According to r2SCAN, hexagonal CsMgCl3 in P63/mmc has a volume of 28.3 Å³/atom.

At the LDA level, ordered Ga1.5Al0.5NP in Cmm2 shows a volume of 14.9 Å³/atom.

According to PBEsol, SrLa2Al2 in Cmmm has a volume of 33.0 Å³/atom.

At the PBEsol level, BeAgVO4 in I-4 shows a volume of 12.7 Å³/atom.

According to SevenNet-l3i5 (machine-learned potential), VPbO2 in R-3m (uniaxially strained by +1% along [11-20]) has a volume of 15.6 Å³/atom.

According to r2SCAN, SrAgIrGe2 in I-4m2 has a volume of 20.1 Å³/atom.

At the PET-MAD-S 1.6 (machine-learned potential) level, WSiC2 in R3m shows a volume of 11.4 Å³/atom.

According to LDA, KVCl6 in R-3 has a volume of 21.9 Å³/atom.

At the HSEsol level, TaAu3Zn2 in P4/mmm shows a volume of 15.9 Å³/atom.

At the PBEsol level, ordered CaAuP0.5Sb0.5 in P3m1 shows a volume of 22.3 Å³/atom.

According to OFR2, rock-salt SrS in Fm-3m has a volume of 26.7 Å³/atom. In experiments on it, the volume is 27.26 Å³/atom (diffraction).

At the LDA level, ZnGePAs in R3m shows a volume of 20.6 Å³/atom.

At the PBEsol level, ordered Mg0.2Zn0.8Te0.4Se0.6 in P1 shows a volume of 25.3 Å³/atom.

According to SG4, Al4N2PAs in I-42m has a volume of 15.0 Å³/atom.

At the PET-OMAD-S (machine-learned potential) level, Mg2Pt4Zn2B in I4/mmm shows a volume of 14.3 Å³/atom.

According to r2SCAN, ordered MgSn0.5Si0.5P2 in I-4 has a volume of 22.9 Å³/atom.

At the PET-MAD-S 1.6 (machine-learned potential) level, hexagonal diamond Si in P63/mmc shows a volume of 20.2 Å³/atom. Experimentally, Si (Fd-3m) has a volume of 20.02 Å³/atom (298 K, diffraction).

At the PBEsol level, ZrO in P4/nmm shows a volume of 12.5 Å³/atom. In experiments on ZrO (Fm-3m), the volume is 12.33 Å³/atom (diffraction).

According to LDA, SrIrGe2 in R-3m has a volume of 20.1 Å³/atom.

According to optB88-vdW, ZrMoN in P4/nmm has a volume of 13.7 Å³/atom.

At the MS-B86bl level, ordered In0.4Al0.6As0.6P0.4 in R3m (at p = 1.5 GPa) shows a volume of 23.9 Å³/atom.

According to PBEsol, Sc2YAl2N5 in R3m (-1.5% isotropic strain within the (0001) plane) has a volume of 10.4 Å³/atom.

According to r2SCAN, Ca4GeAs in P4/mmm has a volume of 29.4 Å³/atom.

At the rev-vdW-DF2 level, Ag2ZnSiSe2S2 in C2 shows a volume of 22.7 Å³/atom.

According to r2SCAN, LaNdRh4Pt6 in Immm has a volume of 18.0 Å³/atom.

According to TM, Mg2LaZn2 in I4/mmm (-1% isotropic strain within the (110) plane) (remark: doubtful: the cell isn't fully relaxed) has a volume of 22.0 Å³/atom.

According to r2SCAN+rVV10+SOC, CdPtIn in F-43m has a volume of 21.4 Å³/atom.

According to HSE12s, YMn2GeSi in I4mm (remark: doubtful) has a volume of 18.9 Å³/atom.

At the r2SCAN level, LiNa2BN2 in I4/mmm shows a volume of 13.3 Å³/atom.

According to r2SCAN, ZnMoN2 in P6_3/mmc (+0.75% isotropic strain within the (10-10) plane) has a volume of 9.9 Å³/atom.

At the r2SCAN+SOC level, HgF2 in Pnma shows a volume of 12.9 Å³/atom. Experimentally, HgF2 (Fm-3m) has a volume of 14.17 Å³/atom (diffraction).

According to MACE-MPA-0 (machine-learned potential), LaRh2Zn2B in P4/mmm has a volume of 16.8 Å³/atom.